1. normal spinel MgGa2O4, at a pressure of 3 GPa: DFT-PBEsol (remark: without LO-TO splitting) highest phonon wavenumber at q = 0 (without LO–TO splitting) 697 cm⁻¹ [lab value: MgGa2O4 (alloy, Fd-3m) at ambient pressure: highest zone-centre phonon = 744 cm⁻¹ (Raman)]
2. Sc5AlN6 (space group C2/m): SevenNet-0 (machine-learned potential) (remark: without LO-TO splitting) highest phonon wavenumber at q = 0 (without LO–TO splitting) 609 cm⁻¹
3. CuAu-ordered GaAlAs2, biaxial ε∥ = +1%, (001) plane: DFT-PBE (remark: without LO-TO splitting) highest phonon wavenumber at q = 0 (without LO–TO splitting) 352 cm⁻¹
4. Na4LiBr5 (space group I4/mmm): DFT-PBEsol (remark: without LO-TO splitting) highest phonon wavenumber at q = 0 (without LO–TO splitting) 271 cm⁻¹
5. NbS2, freestanding sheet, both in-plane lattice constants changed by +1.5%: DFT-PBEsol (remark: without LO-TO splitting) highest phonon wavenumber at q = 0 (without LO–TO splitting) 376 cm⁻¹
6. ThTc2Si2 (space group I4/mmm): SevenNet-l3i5 (machine-learned potential) (remark: without LO-TO splitting) highest phonon wavenumber at q = 0 (without LO–TO splitting) 339 cm⁻¹
7. delta-TiN, at a pressure of 6 GPa: DFT (LDA) (remark: without LO-TO splitting) highest phonon wavenumber at q = 0 (without LO–TO splitting) 574 cm⁻¹
8. NaMgAs (space group P4/nmm), biaxial ε∥ = +1.2%, (001) plane: DFT-PBE (remark: without LO-TO splitting) highest phonon wavenumber at q = 0 (without LO–TO splitting) 297 cm⁻¹